First-principles data

compound  symmetry  experiment  theory  result
Mn<sub>2</sub>Ag<sub>3</sub>Cl<sub>8</sub>  C2/m, #12  -  r2SCAN+U+rVV10  magnetic moment on the manganese atom 4.39 μ_B
ErCsSiS<sub>4</sub>  P2<sub>1</sub>2<sub>1</sub>2<sub>1</sub>, #19  -  r2SCAN+rVV10  average Bader volume of Cs 37.9 Å³; average Bader volume of Er 15.0 Å³; average Bader volume of Si 5.3 Å³; average Bader volume of S 31.0 Å³
ZnSnSbP  Cc  -  r2SCAN+rVV10  K<sub>0</sub> 61 GPa
TlNpH2Br8  P-1  -  r2SCAN+rVV10  H 1s PDOS per atom integrated over occupied states 0.5; barycentre of the filled part of the H 1s band referenced to the valence band edge E<sub>v</sub> -5.08 eV; Br 4p PDOS per atom integrated over occupied states 5.2; barycentre of the filled part of the Br 4p band referenced to the valence band edge E<sub>v</sub> -1.66 eV
Na2PbI4  Cmmm  -  r2SCAN+rVV10  hole effective mass along [010] 1.2 m0; hole mass along the a-axis 1.3 m0; hole effective mass along [001] 1.4 m0
BiPtTeO6  P-31c  -  r2SCAN  Te 5s PDOS per atom integrated over occupied states 1.0; mean energy of the filled tellurium 5s states measured from the Fermi level -11.27 eV; Te 5p PDOS per atom integrated over occupied states 1.4; mean energy of the filled tellurium 5p states measured from the Fermi level -8.03 eV; O 2p PDOS per atom integrated over occupied states 4.8; mean energy of the filled oxygen 2p states measured from the Fermi level -5.55 eV
C<sub>14</sub>H<sub>10</sub>S<sub>5</sub>  P-1, #2  -  r2SCAN+rVV10 shifted to the HSE06 gap  direct optical absorption onset E<sub>onset</sub> at 1 μm⁻¹ 3.18 eV; calculated onset energy in excess of the band gap E<sub>g</sub> 0.18 eV; direct optical absorption onset E<sub>onset</sub> at 10 μm⁻¹ 3.73 eV; linear absorption coefficient (direct transitions, 589 nm) 0.00 per μm; limiting efficiency of a 0.5-micrometre-thick solar cell based on the direct absorption spectrum 2.6 %
Hg<sub>3</sub>NaRb<sub>4</sub>F<sub>12</sub>  Im-3m, #229  -  r2SCAN  net spin magnetic moment including spin–orbit interaction 0.86 μB per formula unit
Y<sub>8</sub>CS<sub>3</sub>  R-3m, #166  -  r2SCAN+rVV10  magnetization M 0.0 μ_B/atom
Bi<sub>2</sub>Mg<sub>6</sub>AsN  Fm-3m, #225  -  r2SCAN  pressure derivative of the band gap 91.8 meV/GPa; calculated ∂E<sub>g</sub>/∂(ln V) -5.72 eV; calculated volume deformation potential of the minimum direct band gap -5.72 eV; bulk modulus under hydrostatic loading 62.3 GPa
VNbO<sub>5</sub>  P4/nmm, #129  -  r2SCAN shifted to the HSE06 gap  refractive index n (λ → ∞) 2.23; optical permittivity ε<sub>opt</sub> 4.95; refractive index at 589 nm 2.32; birefringence in the long-wavelength limit 0.049; birefringence Δn at 589 nm 0.071; Abbe number 17
Zr2PtAl  Amm2  -  r2SCAN  N(E<sub>F</sub>) including spin-orbit coupling 0.90 per eV per atom; spin-orbit-corrected cohesive energy E<sub>coh</sub> 5.78 eV/atom
GaCu<sub>3</sub>Ba  Imma, #74  -  r2SCAN  real part of the dielectric function at 633 nm -5.9; dielectric loss factor ε″ at 633 nm wavelength 14
NpK<sub>6</sub>O<sub>6</sub>  R-3, #148  -  r2SCAN+U  O 2p PDOS per atom integrated over occupied states 4.9; barycentre of the filled part of the O 2p band referenced to the valence band edge E<sub>v</sub> -1.26 eV
CoTaHf  Ima2, #46  -  r2SCAN  closest Ta–Co contact distance 2.59 Å; closest Hf–Co contact distance 2.65 Å
CdCs<sub>3</sub>Cl<sub>5</sub>  I4/mcm, #140  -  r2SCAN+rVV10  cadmium electric field gradient (V<sub>zz</sub>) -1.91 ×10²¹ V/m²; (V<sub>xx</sub> − V<sub>yy</sub>)/V<sub>zz</sub> at the Cd site 0.00
ZrHfAs<sub>2</sub>Se<sub>2</sub>  Imm2, #44  -  r2SCAN  calculated energy band gap 0.0 eV
Ba2Au4SnBi3  P-4m2  -  r2SCAN+rVV10  spectral width of the hyperbolic regime 0.00 eV; mean ε2 over 800–2500 nm (interband only, no Drude term) 26
Y8IrGa2  C2/m  -  r2SCAN  stiffness matrix element C<sub>44</sub> 42.0 GPa; stiffness matrix element C<sub>55</sub> 18.3 GPa; stiffness matrix element C<sub>66</sub> 40.9 GPa; stiffness matrix element C<sub>15</sub> -0.4 GPa; stiffness matrix element C<sub>25</sub> 0.1 GPa; stiffness matrix element C<sub>35</sub> -7.2 GPa
MoWTe<sub>2</sub>Se<sub>2</sub>  P3m1, #156  -  r2SCAN+rVV10 shifted to the HSE06 gap  refractive index n (λ → ∞) 3.71; optical permittivity ε<sub>opt</sub> 13.7; refractive index at 589 nm 4.67; birefringence in the long-wavelength limit 0.765; birefringence Δn at 589 nm 1.336; direct optical absorption onset E<sub>onset</sub> at 1 μm⁻¹ 1.55 eV
Ba2YTaO6  I4/m  Ba2YTaO6 (Fm-3m): band gap = 4.6 eV (powder, diffuse reflectance)  r2SCAN with spin–orbit coupling  band gap E<sub>g</sub> including spin-orbit coupling (r2SCAN) 4.02 eV
Cu<sub>2</sub>BaAs<sub>4</sub>  Fddd, #70  -  r2SCAN  bare intraband plasma frequency ħω_p 2.10 eV; minimum Drude plasma frequency over polarization directions 2.00 eV; ħω of the lowest plasmon 13.80 eV; solar absorptance of an opaque sample 58 %; light transmittance τ<sub>v</sub> of a 10 nm layer 31 %; spectral width of the hyperbolic regime 0.00 eV
Zn<sub>5</sub>Pd<sub>2</sub>Ni  I4/mmm, #139  -  r2SCAN  average Bader volume of Ni 13.2 Å³; average Bader volume of Pd 16.7 Å³; average Bader volume of Zn 12.0 Å³
TaTl<sub>2</sub>F<sub>7</sub>  C2/c, #15  -  r2SCAN  closest Ta–F contact distance 1.94 Å; closest Tl–F contact distance 2.70 Å